Computed values

At the PBEsol+D3(BJ) level, monoclinic Ga3AlN4 in Cm (+2.4% uniaxial strain parallel to [001]) shows a calculated band gap of 2.34 eV. Experimentally, Ga3AlN4 (alloy, P63mc) has a band gap of 3.95 eV (film, 106 nm, 300 K, spectroscopic ellipsometry).
At the DFT (LDA) level, trigonal WMo3Se6Te2 in P3m1 shows a calculated band gap of 0.66 eV.
According to DFT-PBEsol, monoclinic SnGe3S2Se2 in Pm (+1.2% uniaxial strain parallel to [010]) has a calculated band gap of 0.71 eV.
At the revTPSS level, tetragonal TiGeO4 in P-421m ((001) plane strained biaxially by -0.75%) shows a calculated band gap of 1.64 eV.
At the DFT-PBEsol level, monoclinic Ni3Sn4 in C2/m (+1.5% biaxial (001) strain at constant perpendicular cell length) shows a calculated band gap of 0.00 eV. In the lab, unstrained Ni3Sn4 (C2/m) shows a band gap of 0 eV (metallic, no gap).
At the PBE0 level, orthorhombic lead zirconate titanate 50/50 in Pmm2 shows a calculated band gap of 4.41 eV.
At the rSCAN level, Hf3ZrNb2N6 in P3m1 shows a calculated band gap of 0.00 eV.
According to DFT-PBEsol, Na2NiO6 in R-3 has a calculated band gap of 0.00 eV.
According to r2SCAN+rVV10, WS2 in Pnma has a calculated band gap of 0.00 eV. As measured, WS2 (phase not stated) has a band gap of 1.4 eV (indirect, multilayer).
According to PBE0@PBE, orthorhombic In2AlP2Sb in Imm2 has a calculated band gap of 1.60 eV.
At the DFT-PBE level, orthorhombic Ge2SSe in Pmn21 (sheared by +1.2% between the [100] and [001] axes) shows a calculated band gap of 0.99 eV. As measured, unstrained Ge2SSe (alloy, Pnma) has a band gap of 1.28 eV (optical absorption).
At the PBE0 level, orthorhombic hafnium(IV) oxide in Pbcn shows a calculated band gap of 7.13 eV. In the lab, HfO2 (amorphous) shows a band gap of 5.7 eV (electron energy loss spectroscopy).
According to DFT-PBEsol, tetragonal K3ZnH5 in I4/mcm ((100) plane strained biaxially by +0.75%) has a calculated band gap of 3.52 eV.
According to DFT-HSE06, trigonal K3LiCr2O8 in P-3m1 has a calculated band gap of 4.24 eV.
According to DFT-PBE, KNaNiF4 in Fmm2 (-1% biaxial strain in the (110) plane) has a calculated band gap of 1.73 eV.
At the GW (G0W0 from PBE) level, common salt shows a calculated band gap of 8.14 eV. Experiment gives it a band gap of 8.6 eV (298 K).
At the GW (G0W0 from PBE) level, ferroelectric sodium nitrite (sheared by +4.5% between the [001] and [100] axes) shows a calculated band gap of 6.55 eV. As measured, unstrained NaNO2 (Imm2) has an optical gap of 3.22 eV (77 K, optical absorption onset).
According to DFT-PBE, orthorhombic indium orthoniobate in Pnna (at the lattice parameters of BiNbO4) has a calculated band gap of 1.41 eV.
At the HSE06@PBE level, trigonal Ga5AlP6 in P3m1 (+1% uniaxial strain parallel to [1-100]) shows a calculated band gap of 2.04 eV.
At the DFT-PBEsol level, trigonal ZrSi5Ge6 in P3m1 (remark: doubtful: the gap is so narrow that the bands may be crossed or inverted) shows a calculated band gap of 0.05 eV.
According to PBE+D3(BJ), monoclinic Mo3ReS8 in Pm ((001) plane strained biaxially by +1.6%) has a calculated band gap of 0.00 eV.
At the HSE06@PBE level, zinc-blende ZnS in F-43m (-0.5% uniaxial strain along [110]) shows a calculated band gap of 3.14 eV. As measured, unstrained ZnS (F-43m) has a band gap of 3.7 eV (295 K, optical transmission).
According to DFT-PBEsol, trigonal SiGe in P3m1 (-2% uniaxial strain parallel to [0001]) has a calculated band gap of 0.28 eV. Measurements on Si0.5Ge0.5 (alloy, amorphous) find an optical gap of 1.43 eV (film, hydrogenated a-Si,Ge:H, about 50 at.% Ge, magnetron sputtered, Tauc plot).
At the HSE06@PBE level, Cd4Zn2SSe5 in P3m1 (-1.5% biaxial strain in the (0001) plane) shows a calculated band gap of 1.45 eV.
According to DFT (LDA), tetragonal stannic sulfide in I-42d (sheared by +2.4% between the [001] and [110] axes) has a calculated band gap of 1.39 eV. Experiment gives unstrained SnS2 (berndtite, P-3m1) a band gap of 2.1 eV.
According to HSE06@PBE, rhombohedral AgLaNCl in R3m has a calculated band gap of 2.70 eV.
According to DFT-PBE, hexagonal LaAgO3 in P63cm has a calculated band gap of 0.00 eV.
According to GW (G0W0 from PBE), SrO2 in I4/mmm has a calculated band gap of 5.12 eV.
According to LDA+SOC, half-Heusler TaFeSb in F-43m (+1.5% uniaxial strain along [110]) has a calculated band gap of 0.73 eV. Experiment gives unstrained TaFeSb (F-43m) a band gap of 0.53 eV (room-temperature FTIR reflectance).
At the PBE0@PBE level, tetragonal CdMg3O4 in P-4m2 shows a calculated band gap of 3.91 eV.
At the DFT-PBE level, cubic copper tantalum selenide in P-43m shows a calculated band gap of 1.60 eV. Measurements on it find a band gap of 2.35 eV.
At the GLLB-SC level, strontianite (SrCO3) in Pnma shows a calculated band gap of 7.85 eV.